Calculated properties

With HSE06+D3, we obtain for Na2SrGeS4 in R3c a calculated band gap of 3.95 eV. When Na2SrGeS4 (R3c) is measured, the optical gap is 3.8 eV (at an unstated temperature, from the absorption edge).
Calculations on Eu3In2P4 in Pnnm with optB88-vdW yield a lattice constant a of 6.525 Å, a lattice constant b of 15.951 Å and a lattice constant c of 4.324 Å. When Eu3In2P4 (Pnnm) is measured, a = 6.699, b = 16.097, c = 4.271 Å (90 K, diffraction, on the paper's own axes).